First-principles data

1. rhombohedral ordered CsBr0.5Cl0.5(11-20) surface (R-3m), 5.0 Å thick film: DFT-PBEsol ⟨dNN⟩ 3.285 angstrom, film thickness (nucleus to nucleus) 2.460 angstrom, minimum interatomic distance 3.241 angstrom
2. wurtzite AlN (P63mc), (10-10) surface, 10.8 Å film: PBE0@PBE calculated bandgap 4.66 eV; vs observed: bulk AlN (2H, P63mc): band gap = 6.2 eV (300 K)
3. BeHgZnTe3 (Cm), (010) surface, 4.3 Å film: PBE+D3(BJ) (remark: doubtful: it includes the strain energy of another functional's geometry) surface energy σ 0.43 J/m2
4. cubic Hf4CN3 (Pm-3m): DFT-PBEsol density ρ 13.82 g/cm^3, ⟨dNN⟩ 2.259 angstrom, a-axis length 4.519 angstrom, C–neighbour distance averaged over the 6 closest atoms 2.259 angstrom, N–neighbour distance averaged over the 6 closest atoms 2.259 angstrom
5. C40 niobium disilicide(0001) surface (P6222), 4.4 Å thick film: DFT-PBEsol work function Φ 4.36 eV; vs observed: NbSi2 (P6222): work function = 4.19 eV (298 K)
6. hexagonal gallium monoarsenide (P63/mmc): rSCAN electronic density of states near the Fermi level (within about 0.4 eV) 0.433 states/eV per atom
7. rhombohedral bismuth antimonide(11-20) surface (R3m), 8.9 Å thick film: SevenNet-l3i5 (machine-learned potential) surface energy σ 0.26 J/m2
8. hexagonal LaPd2In(10-10) surface (P63/mmc), 12.0 Å thick film: SevenNet-l3i5 (machine-learned potential) surface energy σ 0.98 J/m2
9. orthorhombic PdNiGaAs(100) surface (Pmn21), 3.5 Å thick film: DFT (r2SCAN) ⟨dNN⟩ 2.298 angstrom, film thickness (nucleus to nucleus) 2.454 angstrom, minimum interatomic distance 2.239 angstrom
10. orthorhombic ordered Sn0.5Si0.5O2(100) surface (Pmn21), 5.9 Å thick film: PBEsol+D3(BJ) CBM depth below vacuum 6.13 eV
11. rhombohedral scandium orthoaluminate (R3c): DFT-PBEsol volume per atom 9.7 Å³/atom; vs observed: ScAlO3 (Pnma): volume = 9.30 Å³/atom (293 K, diffraction)
12. wurtzite CuI (P63mc), (10-10) surface, 3.7 Å film: DFT-PBE surface energy σ 0.07 J/m2
13. SiO2 (Pna21), neutral H interstitial, 24-atom cell: DFT-PBEsol (remark: doubtful) max. atomic spin moment ms 0.366 μ_B
14. trigonal ordered Ga0.5Al0.5As0.5Sb0.5 (P3m1): DFT-PBEsol (remark: doubtful: it includes the strain energy of another functional's geometry) E_f -0.21 eV/atom
15. m-lanthanum orthoniobate(010) surface, 17.1 Å thick film: DFT-PBEsol CBM depth below vacuum 3.37 eV
16. tetragonal ordered Hf0.5Ti0.5VZn6 (I4/mmm): DFT (r2SCAN) electronic density of states near the Fermi level (within about 0.4 eV) 0.536 states/eV per atom, enthalpy of mixing ΔH_mix from the P4/mmm end members TiVZn6 and HfVZn6 3.855 meV/atom